cubic CsCdF3 (cesium cadmium fluoride) (Pm-3m, #221) by PET-OMat-S+D3(BJ) (machine-learned potential) (remark: without LO-TO splitting) -> highest zone-center phonon frequency 360 cm-1
trigonal ordered In0.75Ga0.25N (P3m1, #156), (0001) in-plane biaxial strain of +2% by GFN1-xTB (tight binding) -> energy relative to the unstrained cell 5.523 meV/atom, mean in-plane stress, positive in tension 2.685 GPa
tetragonal ordered CdZr0.5Hf0.5O3 (P4/mmm, #123), keeping the Cd2ZrTiO6 lattice by DFT-LDA (remark: doubtful) -> density of states within about 0.2 eV of the Fermi level 0.057 states/eV per atom
orthorhombic ordered W0.5Mo0.5N (Imm2, #44), uniaxial [100] strain of -2% by r2SCAN meta-GGA -> lattice constant a 2.806 Å, lattice constant b 5.772 Å, lattice constant c 4.979 Å, density 12.68 g/cm³, mean distance to the nearest neighbour 2.162 Å, shortest distance from Mo to its first shell of neighbours 2.172 Å
rhombohedral ordered Cd0.5Hg0.5Se0.5Te0.5 (R3m, #160), under 2 GPa by HSE06+D3(BJ) -> calculated smallest direct gap 0.391 eV
cubic PbHfO3 (Pm-3m), started as Pmmm by GGA-PBE -> formation energy -2.53 eV/atom
Ti2NbCo2Al3 (Pmm2), -3.6% uniaxial strain along [100] by PET-OMat-S (machine-learned potential) -> energy relative to the unstrained cell 5.424 meV/atom, uniaxial stress, positive in tension -3.298 GPa
tetragonal Zr2SnTiO8 (I-42m, #121) by GGA-PBE -> lowest optical phonon at the zone centre (negative if imaginary) 82.53 cm⁻¹
tetragonal ReMnAl2Pb2 (P-4m2, #115) by rSCAN (remark: doubtful: it includes the strain energy of another functional's geometry) -> formation energy 0.13 eV/atom
InGa2As2Sb (I-4m2), +3.6% shear strain between [110] and [001] by GGA-PBEsol -> energy relative to the unstrained cell 4.298 meV/atom, shear stress 1.455 GPa
rhombohedral BiSbSe2Te (R3m, #160), uniaxial [1-100] strain of +1% by PET-OMAD-S+D3(BJ) (machine-learned potential) -> energy relative to the unstrained cell 0.502 meV/atom, uniaxial stress, positive in tension 0.581 GPa
TiC3O8 (C2/m) by LAK (remark: doubtful: it includes the strain energy of another functional's geometry) -> formation energy -0.23 eV/atom
SbNbTe4 (Cmmm) by GGA-PBE -> volume 34.9 Å³/atom
cubic KCuWCl6 (F-43m, #216) by GGA-PBEsol -> volume 23.5 Å³/atom
rhombohedral ordered InP0.5Sb0.5 (R3m, #160) by r2SCAN meta-GGA -> volume 30.3 Å³/atom
hexagonal ordered Ge0.5Si0.5C (P-6m2, #187), uniaxial [0001] strain of -0.5% by HSE06@PBE -> calculated band gap 2.08 eV
rhombohedral ordered PbS0.5Se0.5 (R-3m, #166) by GGA-PBEsol -> volume 27.0 Å³/atom
tetragonal Te3MoO12 (P4/mmm, #123) by PET-OMat-S (machine-learned potential) -> volume 13.9 Å³/atom
monoclinic ScAlO3 (scandium aluminate) (Cm, #8) by r2SCAN+rVV10 -> calculated smallest direct gap 4.901 eV
orthorhombic ordered Mg0.625Cd0.375S (P222, #16) by GGA-PBEsol -> lattice constant a 5.694 Å, lattice constant b 5.726 Å, lattice constant c 11.45 Å, density 3.182 g/cm³, mean distance to the nearest neighbour 2.459 Å, shortest distance from S to its first shell of neighbours 2.443 Å
tetragonal HoFe2Sn2 (I4/mmm, #139) by GGA-PBEsol -> volume 19.7 Å³/atom
tetragonal Rb3NbO8 (I-42m, #121), keeping the K3NbO8 lattice by GGA-PBEsol -> mean electron effective mass 1.84 m_e
LaLuAl2O6 (I-42m), +1.2% biaxial strain in the (100) plane by GGA-PBEsol -> mean electron effective mass 0.72 m_e
NaMnO2 (P-1) by PET-OMat-S (machine-learned potential) -> volume 11.3 Å³/atom; vs observed: NaMnO2 (C2/m): volume = 10.70 Å³/atom (diffraction)